Compound & Symmetry & Case & Method & Calculated smallest direct gap [eV] & experimental value \\
\hline
trigonal Hf₃S₅Se & P3m1 & - & GW (G0W0@PBE) & 2.267 & Hf3S5Se (alloy, P-3m1): band gap = 1.73 eV (300 K, optical absorption edge) \\
SnPtS2Te2 & - & sheet & HSE06 & 0.911 & - \\
monoclinic Cd₃SeTe₂ & Cm & - & PBE0@PBE & 1.968 & - \\
rhombohedral Zn₂HfSnO₆ & R3 & +1.5% shear deformation between [0001] and [11-20] & r2SCAN & 3.115 & - \\
rhombohedral ordered AlP₀.₅As₀.₅ & R3m & -1.5% [1-100] uniaxial strain & r²SCAN+D3(BJ) & 2.536 & - \\
orthorhombic ordered Cd₀.₅Zn₀.₅Te₀.₂₅Se₀.₇₅ & Fmm2 & - & PBE & 0.605 & - \\
B1 magnesium oxide & - & (001) biaxial strain, ε = +2.4% & GW (G0W0@PBE) & 6.765 & unstrained MgO (rock salt, Fm-3m): band gap = 7.83 eV \\
t-zirconia & - & (110) biaxial strain, ε∥ = -3.6%, ε⊥ = 0 & GW (G0W0@PBE) & 5.402 & ZrO2 (tetragonal, P42/nmc): smallest direct gap = 5.87 eV (film, nanostructure, 5 nm layers in Al2O3 nanolaminate, Al2O3 absorption subtracted, optical transmission and reflection) \\